Calculated properties

Calculations on Ti5Co6Ta (Cmmm) (P = 20 GPa) with DFT (PBEsol) yield an a-axis length of 3.905 Å, a b-axis lattice constant of 11.75 Å, a length of lattice vector c of 6.135 Å, a ρ of 9.129 g/cm³, an average nearest-neighbour interatomic distance of 2.445 Å and a minimum first-shell distance around Ti of 2.404 Å.

With DFT (PBEsol), we obtain for Mn2NbZr (I41/amd) (AFM stacking of FM (001) layers) an a-axis length of 6.169 Å, a length of lattice vector c of 12.31 Å, a ρ of 8.336 g/cm³ and an average nearest-neighbour interatomic distance of 2.620 Å.

Calculations on TiZrHf2N4 (C2/m) (-1.5% biaxial strain parallel to (100)) with DFT (r2SCAN) yield an a-axis length of 10.61 Å, a b-axis lattice constant of 3.122 Å, a length of lattice vector c of 5.409 Å, a ρ of 10.38 g/cm³, an average nearest-neighbour interatomic distance of 2.196 Å and a minimum first-shell distance around Ti of 2.212 Å.

With DFT (r2SCAN), we obtain for Zn6Mg2S5Se3 (P3m1) an a-axis length of 3.926 Å, a length of lattice vector c of 25.74 Å, a ρ of 4.050 g/cm³ and an average nearest-neighbour interatomic distance of 2.383 Å.

Calculations on NiPd2Si4 (C2/m) (+1.6% uniaxial deformation along [100]) with DFT (r2SCAN) yield an a-axis length of 6.533 Å, a b-axis lattice constant of 3.677 Å, a length of lattice vector c of 8.907 Å, a ρ of 6.134 g/cm³, an average nearest-neighbour interatomic distance of 2.393 Å and a minimum first-shell distance around Si of 2.331 Å.

With r2SCAN+D3(BJ), we obtain for TaHfVS6 (R3) an a-axis length of 5.995 Å, a length of lattice vector c of 17.40 Å, a ρ of 5.545 g/cm³ and an average nearest-neighbour interatomic distance of 2.445 Å.

With DFT (r2SCAN), we obtain for Cu2GeTe3 (Imm2) (-0.5% uniaxial strain along [001]) an a-axis length of 4.298 Å, a b-axis lattice constant of 12.66 Å, a length of lattice vector c of 5.902 Å, a ρ of 6.022 g/cm³, an average nearest-neighbour interatomic distance of 2.565 Å and a minimum first-shell distance around Ge of 2.615 Å. Experimentally, Cu2GeTe3 (Imm2) has a = 4.212 Å (X-ray powder diffraction, on the paper's own axes). Experimentally, unstrained Cu2GeTe3 (phase not stated) has a density of 5.92 g/cm³.

Calculations on Ag6Au2Mn (P-1) (-1% uniaxial deformation along [100]) with DFT (PBEsol) yield an a-axis length of 3.957 Å, a b-axis lattice constant of 6.377 Å, a length of lattice vector c of 6.498 Å, a ρ of 12.30 g/cm³, an average nearest-neighbour interatomic distance of 2.802 Å and a minimum first-shell distance around Au of 2.773 Å.

Calculations on Sr3BaSeTe3 (Amm2) (+2% biaxial strain parallel to (010)) with hybrid DFT (HSE06) yield an a-axis length of 4.809 Å, a b-axis lattice constant of 13.32 Å, a length of lattice vector c of 9.635 Å, a ρ of 4.637 g/cm³, an average nearest-neighbour interatomic distance of 3.299 Å and a minimum first-shell distance around Ba of 3.386 Å.

Calculations on GaCu2Ni3 (Cmmm) (+3% uniaxial deformation along [001]) with DFT (r2SCAN) yield an a-axis length of 3.639 Å, a b-axis lattice constant of 10.78 Å, a length of lattice vector c of 3.438 Å, a ρ of 9.185 g/cm³, an average nearest-neighbour interatomic distance of 2.477 Å and a minimum first-shell distance around Ga of 2.481 Å.

With DFT (r2SCAN), we obtain for Li3Ag5 (P4/mmm) (-1% biaxial strain parallel to (110)) an a-axis length of 2.893 Å, a length of lattice vector c of 16.56 Å, a ρ of 6.710 g/cm³, an average nearest-neighbour interatomic distance of 2.814 Å, a minimum first-shell distance around Ag of 2.738 Å and a longest Ag bond length in the first coordination shell of 2.926 Å.

With hybrid DFT (HSE06), we obtain for GaAl3BP5 (Cm) (+1% uniaxial deformation along [001]) an a-axis length of 19.44 Å, a b-axis lattice constant of 3.697 Å, a length of lattice vector c of 5.361 Å, a ρ of 2.837 g/cm³, an average nearest-neighbour interatomic distance of 2.214 Å and a minimum first-shell distance around B of 1.988 Å.

Calculations on Fe5Ge2 (Ibam) (+1% biaxial strain parallel to (001)) with DFT (PBEsol) yield an a-axis length of 5.719 Å, a b-axis lattice constant of 11.25 Å, a length of lattice vector c of 5.208 Å, a ρ of 8.416 g/cm³, an average nearest-neighbour interatomic distance of 2.444 Å and a minimum first-shell distance around Fe of 2.438 Å.

Calculations on CBr3F (Pnma) with r2SCAN+D3(BJ) yield an a-axis length of 8.521 Å, a b-axis lattice constant of 9.697 Å, a length of lattice vector c of 6.305 Å, a ρ of 3.451 g/cm³, an average nearest-neighbour interatomic distance of 1.700 Å and a minimum first-shell distance around F of 1.337 Å. In experiments on it, a = 8.493, b = 9.644, c = 6.227 Å (1.5 K, powder neutron diffraction, on the paper's own axes).

With DFT (r2SCAN), we obtain for ZnHg5S2Te4 (P3m1) an a-axis length of 4.447 Å, a length of lattice vector c of 21.80 Å, a ρ of 7.308 g/cm³, an average nearest-neighbour interatomic distance of 2.647 Å, a minimum first-shell distance around Hg of 2.542 Å and a longest Hg bond length in the first coordination shell of 2.832 Å.

With DFT (r2SCAN), we obtain for ReB3 (R-3m) (+1.5% biaxial strain parallel to (0001)) an a-axis length of 5.254 Å, a length of lattice vector c of 9.295 Å, a ρ of 9.804 g/cm³, an average nearest-neighbour interatomic distance of 1.852 Å, a minimum first-shell distance around B of 1.724 Å and a longest B bond length in the first coordination shell of 1.805 Å.

With HSE06+D3, we obtain for fcc Ar (Fm-3m) (remark: doubtful: two programs disagree under rVV10) an a-axis length of 5.546 Å, an average nearest-neighbour interatomic distance of 3.922 Å, a minimum first-shell distance around Ar of 3.922 Å and a longest Ar bond length in the first coordination shell of 3.922 Å. Experimentally, it has a = 5.31 Å (fcc).

Calculations on CuNiPdY3Si3 (P-6) with DFT (r2SCAN) yield an a-axis length of 6.937 Å, a length of lattice vector c of 3.813 Å, a ρ of 6.058 g/cm³, an average nearest-neighbour interatomic distance of 2.651 Å, a minimum first-shell distance around Pd of 2.750 Å and a longest Pd bond length in the first coordination shell of 2.851 Å.

With DFT (r2SCAN), we obtain for Nb5Mo3 (P4/mmm) (at 15 GPa) an a-axis length of 3.169 Å, a length of lattice vector c of 12.71 Å, a ρ of 9.788 g/cm³, an average nearest-neighbour interatomic distance of 2.722 Å, a minimum first-shell distance around Nb of 2.715 Å and a longest Nb bond length in the first coordination shell of 3.239 Å.

Calculations on Ba3V2O8 (R-3m) (-1% biaxial strain in the (0001) plane) with hybrid DFT (HSE06) yield an a-axis length of 5.751 Å, a length of lattice vector c of 21.39 Å, a ρ of 5.219 g/cm³, an average nearest-neighbour interatomic distance of 1.921 Å, a minimum first-shell distance around V of 1.688 Å and a longest V bond length in the first coordination shell of 1.706 Å. Measurements on unstrained Ba3V2O8 (hexagonal, R-3m) find a density of 5.14 g/cm³ (298 K). Measurements on unstrained Ba3V2O8 (R-3m) find a = 5.762, c = 21.287 Å (diffraction).

With rev-vdW-DF2, we obtain for Sb2SSeTe (C2/m) an a-axis length of 19.54 Å, a b-axis lattice constant of 4.091 Å, a length of lattice vector c of 7.082 Å, a ρ of 5.688 g/cm³, an average nearest-neighbour interatomic distance of 2.858 Å and a conventional unit-cell parameter β of 95.96 deg.

Calculations on NbPt3 (P21/m) (at 5 GPa) with DFT (r2SCAN) yield an a-axis length of 4.870 Å, a b-axis lattice constant of 5.539 Å, a length of lattice vector c of 9.292 Å, a ρ of 18.29 g/cm³, an average nearest-neighbour interatomic distance of 2.746 Å and a minimum first-shell distance around Nb of 2.720 Å. Experimentally, NbPt3 (P21/m) has b = 5.537 Å (on the paper's own axes).

With hybrid DFT (HSE06), we obtain for AuCs2H5 (I4mm) (-2% biaxial strain parallel to (001)) an a-axis length of 6.190 Å, a length of lattice vector c of 9.640 Å, a ρ of 4.207 g/cm³, an average nearest-neighbour interatomic distance of 2.044 Å, a minimum first-shell distance around Cs of 3.116 Å and a longest Cs bond length in the first coordination shell of 3.340 Å.

With hybrid DFT (HSE06), we obtain for titanite-type CaSi2O5 (C2/c) an a-axis length of 6.372 Å, a b-axis lattice constant of 8.391 Å, a length of lattice vector c of 6.576 Å, a ρ of 3.634 g/cm³, an average nearest-neighbour interatomic distance of 1.730 Å and a conventional unit-cell parameter β of 113.6 deg. As measured, it has a = 6.342 Å (single crystal, single-crystal X-ray diffraction at room pressure, on the paper's own axes).

Calculations on ordered Zr0.5Ti0.5N (P3m1) with DFT (r2SCAN) yield an a-axis length of 3.131 Å, a length of lattice vector c of 15.28 Å, a ρ of 6.415 g/cm³ and an average nearest-neighbour interatomic distance of 2.195 Å.

Calculations on WMoRe2Te8 (Imm2) with r2SCAN+rVV10 yield an a-axis length of 3.619 Å, a b-axis lattice constant of 27.66 Å, a length of lattice vector c of 6.275 Å, a ρ of 8.845 g/cm³ and an average nearest-neighbour interatomic distance of 2.707 Å.

With r2SCAN+rVV10, we obtain for WPbS2Se2 (P-3m1) an a-axis length of 3.596 Å, a length of lattice vector c of 12.06 Å, a ρ of 7.536 g/cm³ and an average nearest-neighbour interatomic distance of 2.610 Å.

With DFT (r2SCAN), we obtain for Sc3S (Cmcm) (+3% uniaxial deformation along [010]) an a-axis length of 3.509 Å, a b-axis lattice constant of 11.29 Å, a length of lattice vector c of 8.255 Å, a ρ of 3.392 g/cm³, an average nearest-neighbour interatomic distance of 2.677 Å and a minimum first-shell distance around Sc of 2.671 Å.

Calculations on Ag3Dy3Si2Ge (P-62m) with DFT (PBEsol) yield an a-axis length of 6.970 Å, a length of lattice vector c of 4.207 Å, a ρ of 8.818 g/cm³ and an average nearest-neighbour interatomic distance of 2.756 Å.

With DFT (r2SCAN), we obtain for In2Ga5P5Sb2 (R3m) an a-axis length of 4.086 Å, a length of lattice vector c of 70.18 Å, a ρ of 4.795 g/cm³, an average nearest-neighbour interatomic distance of 2.435 Å, a minimum first-shell distance around In of 2.526 Å and a longest In bond length in the first coordination shell of 2.823 Å.

With DFT (r2SCAN), we obtain for CsIrF6 (R-3m) (-0.75% uniaxial strain along [0001]) an a-axis length of 7.988 Å, a length of lattice vector c of 7.872 Å, a ρ of 5.029 g/cm³, an average nearest-neighbour interatomic distance of 2.050 Å, a minimum first-shell distance around Ir of 1.903 Å and a longest Ir bond length in the first coordination shell of 1.903 Å.

Calculations on Rh2RuHf3 (P4/mmm) (P = 16 GPa) with DFT (r2SCAN) yield an a-axis length of 3.197 Å, a length of lattice vector c of 9.310 Å, a ρ of 14.70 g/cm³, an average nearest-neighbour interatomic distance of 2.739 Å, a minimum first-shell distance around Ru of 2.743 Å and a longest Ru bond length in the first coordination shell of 2.743 Å.